As measured, BaPSe3 (P21/c) has a volume of 28.68 Å³/atom (diffraction).
Task: estimate the MACE-MPA-0 (machine-learned potential) result for BaPSe3 [P21/c].
Answer: cell volume per atom 31 Å^3/atom

Task: estimate the DFT (PBEsol) result for Lu<sub>2</sub>S<sub>3</sub> [R-3c] (-1% [11-20] uniaxial strain).
Answer: cell volume per atom 23 Å^3/atom

Measurements on CoMnP (Pnma) find a volume of 11.64 Å³/atom (diffraction).
Q: What does DFT (PBEsol) give for CoMnP [P-62m] (initial space group Amm2)?
A: The cell volume per atom is 11 Å^3/atom.

In experiments on unstrained NaSbO3 (R-3), the volume is 12.92 Å³/atom (diffraction).
Q: What does DFT (PBE) give for ilmenite NaSbO<sub>3</sub> (biaxial ε<sub>∥</sub> = -1.2%, (0001) plane)?
A: The cell volume per atom is 13 Å^3/atom.

Q: What does MACE-MPA-0 (machine-learned potential) give for BaNi2PbSi [I4mm]?
A: The cell volume per atom is 22 Å^3/atom.

Task: estimate the PBE+D3(BJ) result for Mo3ReS8 [P-6m2] (at 0.5 GPa).
Answer: cell volume per atom 17 Å^3/atom

Task: estimate the SevenNet-0 (machine-learned potential) result for CSi<sub>3</sub>O<sub>8</sub> [P3m1].
Answer: cell volume per atom 15 Å^3/atom

Task: estimate the PET-OMAD-S (machine-learned potential) result for Mg<sub>5</sub>S<sub>4</sub>Se [I-4m2].
Answer: cell volume per atom 23 Å^3/atom

Measurements on Cu2PbO2 (C2/c) find a volume of 15.08 Å³/atom (diffraction).
Q: What does DFT (PBEsol) give for Cu<sub>2</sub>PbO<sub>2</sub> [C2/c]?
A: The cell volume per atom is 14 Å^3/atom.

Q: What does DFT (PBE) give for Ni<sub>4</sub>GeSi<sub>3</sub> [Pm] (biaxial ε<sub>∥</sub> = +1.2%, (010) plane)?
A: The cell volume per atom is 13 Å^3/atom.

Task: estimate the optB86b-vdW result for Hf2Ag [I4/mmm].
Answer: cell volume per atom 20 Å^3/atom

Q: What does DFT-LDA give for Na<sub>2</sub>ZnTe<sub>2</sub> [P2<sub>1</sub>/c]?
A: The cell volume per atom is 27 Å^3/atom.

Task: estimate the DFT (PBE) result for HfZr<sub>4</sub>TiN<sub>6</sub> [Cm] (biaxial ε<sub>∥</sub> = -2.4%, (100) plane).
Answer: cell volume per atom 11 Å^3/atom

Task: estimate the DFT (PBEsol) result for Ga<sub>5</sub>AlSb<sub>6</sub> [P3m1].
Answer: cell volume per atom 29 Å^3/atom

Q: What does DFT (PBE) give for Mg3Hg2ZnS6 [P3m1]?
A: The cell volume per atom is 24 Å^3/atom.

As measured, CdCl2 (R-3m) has a volume of 24.94 Å³/atom (diffraction).
Q: What does MACE-MPA-0+D3(BJ) (machine-learned potential) give for CdCl2 [R-3m]?
A: The cell volume per atom is 25 Å^3/atom.

Q: What does MACE-MPA-0 (machine-learned potential) give for Zn3Ga2O6 [R3m] (+2% biaxial strain in the (0001) plane)?
A: The cell volume per atom is 12 Å^3/atom.

Task: estimate the DFT (PBE) result for Pb<sub>2</sub>SnTiO<sub>6</sub> [P4/mmm] (at 3 GPa).
Answer: cell volume per atom 13 Å^3/atom

Task: estimate the rSCAN result for HfZrCN [P3m1].
Answer: cell volume per atom 13 Å^3/atom

Task: estimate the MACE-MPA-0 (machine-learned potential) result for LiAgTa2O6 [R3].
Answer: cell volume per atom 12 Å^3/atom

Q: What does DFT (PBE) give for ScTaO4 [Cmc21]?
A: The cell volume per atom is 13 Å^3/atom.

Q: What does LAK give for L12 Ni<sub>3</sub>Pt (remark: doubtful)?
A: The cell volume per atom is 13 Å^3/atom.

Task: estimate the DFT (PBEsol) result for ordered Zn0.25Hg0.75Se0.125S0.125Te0.75 [R3m, no. 160].
Answer: cell volume per atom 31 Å^3/atom

In the lab, MnSe (P63mc) at ambient pressure shows a volume of 24.70 Å³/atom (diffraction).
Q: What does PET-OMat-S (machine-learned potential) give for MnSe [P6<sub>3</sub>/mmc] (at 8 GPa) (remark: not the ground state)?
A: The cell volume per atom is 16 Å^3/atom.